Simulation summary

formula & space group & case & method & result & experiment \\
\hline
SrNa$_{2}$Se$_{2}$ & P-3m1 & - & r²SCAN & computed smallest direct gap 3.057 eV & - \\
Co$_{2}$V$_{2}$O$_{7}$ (cobalt(II) pyrovanadate) & C2/c & - & r²SCAN & volume 13.2 Å³/atom & Co2V2O7 (P21/c): volume 11.71 Å³/atom (diffraction) \\
t-hafnium(IV) oxide & - & - & PBEsol & shear modulus (Hill average) 69.64 GPa; Young's modulus (Hill average) 187.3 GPa; elastic constant C11 387.9 GPa; elastic constant C12 239.6 GPa; elastic constant C13 73.08 GPa & HfO2 (P21/c): shear modulus 109.2 GPa (powder, sonic resonance at room temperature); HfO2 (monoclinic, P21/c): Young's modulus 240 GPa (298 K) \\
SnPdSe$_{4}$ & C2/m & C2/m before relaxation & r2SCAN+rVV10 & formation energy -0.39 eV/atom & - \\